First-principles data

[PBEsol on HSE06 bands + SOC] delafossite silver indium oxide in R-3m: directionally averaged electron mobility at 300 K = 338.2 cm²/Vs, basal-plane electron mobility at 300 K = 298.7 cm²/Vs, c-axis electron mobility μ_n (300 K) = 417.2 cm²/Vs, directionally averaged electron mobility in the plane of the applied strain at T = 300 K = 298.7 cm²/Vs, out-of-plane electron mobility at 300 K under in-plane strain = 417.2 cm²/Vs [experimental value: AgInO2 (delafossite, R-3m): electron mobility = 1.4 cm²/(V s) (film, 3.3e+20 carriers per cm³, 298 K, Hall mobility, Sn-doped, degenerate n-type), electron mobility = 1.4 cm²/(V s) (film, 3.3e+20 carriers per cm³, 298 K, Hall mobility, n-type, Sn doped)]
[PBEsol] niobium arsenide in P6_3/mmc (remark: without LO-TO splitting): highest-frequency Γ mode without LO–TO splitting = 257 cm^-1 [experimental value: NbAs (body-centred tetragonal, non-centrosymmetric (C4v), I41md): highest zone-centre phonon = 275 cm⁻¹ (single crystal, 300 K, Raman spectroscopy)]